First-principles data

When O3PRb (space group Pnma) is calculated with DD-RSH-CAM, the calculated band gap by DD-RSH-CAM is 9.97 eV.

We ran DD-RSH-CAM on F6LiRb2Y (space group Fm-3m) and found that its calculated band gap by DD-RSH-CAM is 13.40 eV.

When GaNO2Zn2 (space group Cmc21) is calculated with DD-RSH-CAM, the calculated band gap by DD-RSH-CAM is 3.15 eV.

We ran DD-RSH-CAM on SrAl2SiO3N2 (space group P212121) and found that its calculated band gap by DD-RSH-CAM is 6.76 eV.

We ran DD-RSH-CAM on AgInMgSe3 (space group Cm) and found that its calculated band gap by DD-RSH-CAM is 1.75 eV.

We ran DD-RSH-CAM on Ag2BGaSe4 (space group I-4) and found that its calculated band gap by DD-RSH-CAM is 2.35 eV.

When SrGeO3 (space group Pm-3m) is calculated with DD-RSH-CAM, the calculated band gap by DD-RSH-CAM is 3.23 eV. Experiment gives it a band gap of 2.7 eV (cubic perovskite).

When CaNbO4 (space group P-1) is calculated with DD-RSH-CAM, the calculated band gap by DD-RSH-CAM is 6.37 eV.

We ran DD-RSH-CAM on CaI6Sn2 (space group R-3m) and found that its calculated band gap by DD-RSH-CAM is 3.02 eV.

When cubic GeMg2 (atoms: as cut) is calculated with DD-RSH-CAM, the calculated band gap by DD-RSH-CAM is 0.49 eV. In experiments on it, the band gap is 0.53 eV (300 K, indirect).

When wurtzite MgS is calculated with DD-RSH-CAM, the calculated band gap by DD-RSH-CAM is 5.78 eV.

We ran DD-RSH-CAM on KNaTiO3 (space group C2/c) and found that its calculated band gap by DD-RSH-CAM is 7.89 eV.